Simulation summary

B8 FeO [P63/mmc] by r²SCAN+rVV10 -> volume 9.2 Å³/atom; vs experiment: FeO (R-3m): volume 10.05 Å³/atom (10 K, diffraction)
VTaS2 [P63/mmc, #194] by r²SCAN+rVV10 -> volume 14.9 Å³/atom
Ti5NdSb [I4mm, #107] by r²SCAN -> volume 20.6 Å³/atom
Ni4BaO8 [P-3m1, #164] by r²SCAN+U -> volume 13.2 Å³/atom
RuTa [P2/m, #10] by revTPSS -> volume 15.6 Å³/atom; vs experiment: RuTa (P4/mmm): volume 15.37 Å³/atom (diffraction)
SbAs [R-3m] by r²SCAN -> volume 27.1 Å³/atom
FeMnF5 [Pnma, #62] by r²SCAN+U -> volume 13.2 Å³/atom
Mo4V2LiN8 [Cmcm, #63] by GGA-PBEsol -> volume 9.4 Å³/atom
Al2BN3 [Cmc21, #36] by r²SCAN -> volume 8.7 Å³/atom
Sn2ZrSe6 [P3m1, #156] by r²SCAN+rVV10 -> volume 26.2 Å³/atom
La2Sr3As4 [Cmcm, #63] by r²SCAN -> volume 32.8 Å³/atom
olivine-type Al2BeO4 by r²SCAN+rVV10 -> volume 8.1 Å³/atom; vs experiment: volume 8.12 Å³/atom (298 K, diffraction)
AlScMg3N4 [P2/m, #10] by r²SCAN -> volume 11.7 Å³/atom
Hf2Ca3O7 [Cmc21, #36] by r²SCAN -> volume 13.3 Å³/atom
ZnCu2As2 [R-3m, #166] by r²SCAN+rVV10 -> volume 17.8 Å³/atom
NbGaO3 [P21/c, #14] by r²SCAN -> volume 13.2 Å³/atom
NbLaS4 [P2/c, #13] by r²SCAN+rVV10 -> volume 23.4 Å³/atom
Hf5B2 [P-6m2, #187] by r²SCAN -> volume 17.1 Å³/atom
Ra6Bi2O11 [C2/c] by r²SCAN -> volume 19.8 Å³/atom
Ba2WPN5 [Pmc21] by r²SCAN -> volume 18.2 Å³/atom
Cu3SnO5 [C2/c] by r²SCAN+U -> volume 11.8 Å³/atom
TaCuF6 [I4/m, #87] by r²SCAN -> volume 16.1 Å³/atom
Cr2CuO4 [Pnma, #62] by r²SCAN+U -> volume 10.0 Å³/atom; vs experiment: Cr2CuO4 (I41/amd): volume 10.10 Å³/atom (293 K, diffraction)
Zn3InAlN4 [Pnma] by r²SCAN -> volume 12.2 Å³/atom